WC gives Ga3PSb2 (Imm2) (remark: doubtful: the gap is so narrow that the bands may be crossed or inverted) a calculated lowest direct bandgap of 0.133 eV.
PBEsol0 predicts that Ru1 Si1 (No. 198) (on the lattice of CoSi) (remark: doubtful) has a calculated lowest direct bandgap of 1.278 eV.
DFT-PBEsol predicts that ordered Sn0.25Si0.75O2 (No. 5) (at 10 GPa) has a calculated lowest direct bandgap of 3.084 eV.
DFT (LDA) predicts that trigonal Se (No. 154) has a calculated lowest direct bandgap of 0.928 eV. As measured, Se (P3221) has a smallest direct gap of 1.95 eV (at an unstated temperature).
HSE06@PBE gives Al1 In1 O3 (No. 155) (-2.4% biaxial strain in the (10-10) plane) a calculated lowest direct bandgap of 4.356 eV.
DFT-HSE06 predicts that Al1 Bi1 O6 Sc2 (No. 146) has a calculated lowest direct bandgap of 3.693 eV.
WC gives ScYO3 (R3c) a calculated lowest direct bandgap of 4.521 eV.
DFT-PBE predicts that ordered Mg0.75Cd0.125Zn0.125O (No. 123) has a calculated lowest direct bandgap of 3.317 eV.
HSE06@PBE gives Bi2 O2 Se1 (No. 160) (on the lattice of Bi2O2Te) a calculated lowest direct bandgap of 1.754 eV.
PBE0@PBE predicts that Hf1 O4 Sn1 (No. 65) (+1% uniaxial strain along [001], other dimensions held) has a calculated lowest direct bandgap of 4.538 eV.
GW (G₀W₀@PBE) gives ordered Sn0.5Ge0.5O2 (No. 65) (+2% biaxial strain in the (001) plane) a calculated lowest direct bandgap of 2.372 eV.
HSE06@PBE predicts that Br6 Cs2 Pb1 Zn1 (No. 25) has a calculated lowest direct bandgap of 2.532 eV.
DFT (LDA) predicts that Cd2 Te3 Zn1 (No. 156) (-3.6% biaxial strain in the (0001) plane, other dimensions held) has a calculated lowest direct bandgap of 0.449 eV.
DFT (LDA) gives Ge3 Na1 P3 (No. 26) a calculated lowest direct bandgap of 1.328 eV.
DFT-PBE gives In2GaAlS6 (P-6m2) (at 1 GPa) a calculated lowest direct bandgap of 0.488 eV.
GW (G₀W₀@PBE) gives zinc-blende AlAs (-1% uniaxial strain along [111]) a calculated lowest direct bandgap of 2.451 eV. When unstrained AlAs (F-43m) is measured, the smallest direct gap is 3.13 eV (Γ point).
HSE06@PBE gives ordered W0.25Mo0.75O3 (No. 6) (+2.4% uniaxial strain along [100], other dimensions held) a calculated lowest direct bandgap of 4.320 eV.
HSE06@PBE predicts that ordered Mg0.5Zn0.5O (No. 115) (-1.5% biaxial strain in the (001) plane) has a calculated lowest direct bandgap of 3.607 eV. Measurements on Mg0.5Zn0.5O (alloy, P63mc) find a band gap of 4.5 eV (film).
HSE06@PBE gives CaCdZnO3 (P3m1) a calculated lowest direct bandgap of 1.945 eV.
HSE06@PBE predicts that Ca2 Cl2 N2 Si1 (No. 12) (at 2 GPa) has a calculated lowest direct bandgap of 4.457 eV.
DFT-r2SCAN predicts that CdI2-type HfS2 (+1.5% biaxial strain in the (0001) plane) has a calculated lowest direct bandgap of 1.766 eV.
DFT-r2SCAN predicts that ordered Si0.5Ge0.5 (No. 119) has a calculated lowest direct bandgap of 0.757 eV.
GW (G₀W₀@PBE) predicts that Al1 B1 N2 (No. 160) (+2% biaxial strain in the (0001) plane) has a calculated lowest direct bandgap of 5.564 eV.
DFT-r2SCAN gives SnHfGe2 (R3m) (remark: doubtful: the gap is so narrow that the bands may be crossed or inverted) a calculated lowest direct bandgap of 0.695 eV.
optB88-vdW gives O4 Si1 Ti1 (No. 5) (+4.5% uniaxial strain along [001]) a calculated lowest direct bandgap of 3.563 eV.
PW91 predicts that 4H-SiC (+1.6% uniaxial strain along [1-100]) has a calculated lowest direct bandgap of 3.305 eV. In experiments on unstrained SiC (3C, F-43m), the smallest direct gap is 6.0 eV (298 K).
PBE0@PBE predicts that O5 Ta2 (No. 65) (-1.2% biaxial strain in the (010) plane) has a calculated lowest direct bandgap of 5.356 eV. When unstrained O5 Ta2 (Amm2) is measured, the band gap is 4.0 eV (powder, diffuse reflectance).
PBE0@PBE predicts that Cd1 Nb2 S7 Zn1 (No. 5) has a calculated lowest direct bandgap of 2.288 eV.
GW (G₀W₀@LDA) predicts that greenockite (CdS) has a calculated lowest direct bandgap of 1.987 eV. When CdS (P63mc) is measured, the band gap is 2.42 eV (hexagonal).
HSE06@PBE predicts that Sr3ReH7 (P63/mmc) (+3% uniaxial strain along [0001]) has a calculated lowest direct bandgap of 1.826 eV.
DFT-HSE06 gives ordered Sn0.25Si0.75 (No. 156) (+0.8% biaxial strain in the (0001) plane) a calculated lowest direct bandgap of 0.474 eV.
HSE06@PBE gives Al1 Ga2 P3 (No. 36) (Cmc21 order with 44% unlike pairs) a calculated lowest direct bandgap of 2.447 eV.